PBEsol run on Ga-II (I-43d, #220) finished: volume per atom = 17.9 Å^3/atom [lab value: Ga (Cmcm): volume = 18.63 Å³/atom (220 K, diffraction)]
LDA run on B1 CdO finished: volume per atom = 12.4 Å^3/atom [lab value: volume = 12.95 Å³/atom (diffraction)]